Simulation summary

r²SCAN gives Bi6RuO12 in P-1 (remark: without LO-TO splitting) a highest zone-center phonon frequency of 665 cm⁻¹. r²SCAN gives LaNi2Si2 in I4/mmm, No. 139 (remark: without LO-TO splitting) a highest zone-center phonon frequency of 336 cm⁻¹. r²SCAN predicts that LaF3 (lanthanum trifluoride) in P-3c1, No. 165 (remark: without LO-TO splitting) has a highest zone-center phonon frequency of 435 cm⁻¹. r²SCAN gives CaTi(PO4)2 in C2/c, No. 15 (remark: without LO-TO splitting) a highest zone-center phonon frequency of 1204 cm⁻¹. r²SCAN+U predicts that Mn3WO6 in R-3, No. 148 (remark: without LO-TO splitting) has a highest zone-center phonon frequency of 807 cm⁻¹. r²SCAN predicts that BaAuSeF in Cmme, No. 67 (remark: without LO-TO splitting) has a highest zone-center phonon frequency of 261 cm⁻¹. r²SCAN+U predicts that Cr(SO4)F in P-1, No. 2 (remark: without LO-TO splitting) has a highest zone-center phonon frequency of 1196 cm⁻¹. r²SCAN predicts that pyrochlore neodymium ruthenate (remark: without LO-TO splitting) has a highest zone-center phonon frequency of 639 cm⁻¹. r²SCAN+U predicts that NaSrFeF6 in P212121, No. 19 (remark: without LO-TO splitting) has a highest zone-center phonon frequency of 536 cm⁻¹. r²SCAN gives Rb2ThSi3O9 in P63/m (remark: without LO-TO splitting) a highest zone-center phonon frequency of 1121 cm⁻¹. r²SCAN gives BaSrPtO3 in C2/m, No. 12 (remark: without LO-TO splitting) a highest zone-center phonon frequency of 596 cm⁻¹. r²SCAN predicts that Ca3NbO6 in P21/c, No. 14 (remark: has imaginary modes; without LO-TO splitting) has a highest zone-center phonon frequency of 724 cm⁻¹. r²SCAN predicts that Sc2Cu2In in P4/mbm, No. 127 (remark: has imaginary modes; without LO-TO splitting) has a highest zone-center phonon frequency of 245 cm⁻¹. r²SCAN+rVV10 predicts that ordered WSe1.5S0.5 in P-6m2, No. 187 (remark: without LO-TO splitting) has a highest zone-center phonon frequency of 423 cm⁻¹. r²SCAN+rVV10 gives defect chalcopyrite cadmium gallium telluride (remark: without LO-TO splitting) a highest zone-center phonon frequency of 217 cm⁻¹. Measurements on CdGa2Te4 (I-4) find a highest zone-centre phonon of 234 cm⁻¹ (Raman scattering). r²SCAN predicts that Ag2RhF5 in Cmcm, No. 63 (remark: without LO-TO splitting) has a highest zone-center phonon frequency of 572 cm⁻¹. r²SCAN gives URu3B2 in P6/mmm, No. 191 (remark: has imaginary modes; without LO-TO splitting) a highest zone-center phonon frequency of 659 cm⁻¹. r²SCAN predicts that CuMg(SO4)2 in P21/c (remark: without LO-TO splitting) has a highest zone-center phonon frequency of 1228 cm⁻¹. r²SCAN+U gives CaCrO(AsO4) in C2/c, No. 15 (remark: without LO-TO splitting) a highest zone-center phonon frequency of 870 cm⁻¹. r²SCAN+rVV10 gives Sr3Ca3TiS8 in R-3m, No. 166 (remark: without LO-TO splitting) a highest zone-center phonon frequency of 287 cm⁻¹. r²SCAN+U predicts that spinel Mn ferrite (remark: without LO-TO splitting) has a highest zone-center phonon frequency of 633 cm⁻¹. As measured, MnFe2O4 (Fd-3m) has a highest zone-centre phonon of 609 cm⁻¹ (nanostructure, 6 nm, Raman). r²SCAN+rVV10 predicts that Bi3SbTe6 in P21/m, No. 11 (remark: without LO-TO splitting) has a highest zone-center phonon frequency of 165 cm⁻¹. r²SCAN+U gives CrH2P3O10 in P21/c, No. 14 (remark: without LO-TO splitting) a highest zone-center phonon frequency of 3490 cm⁻¹. r²SCAN+rVV10 gives alpha-zirconium nitride iodide (remark: without LO-TO splitting) a highest zone-center phonon frequency of 637 cm⁻¹.